First-principles data

According to PBE0@PBE, ZrO2 in I4/m has a calculated electronic band gap of 6.55 eV. Measurements on ZrO2 (P21/c) find a band gap of 5.3 eV.

According to PW91, HfZrC2 in P4/mmm, No. 123 (-3.6% uniaxial strain parallel to [001]) has a calculated electronic band gap of 0.00 eV.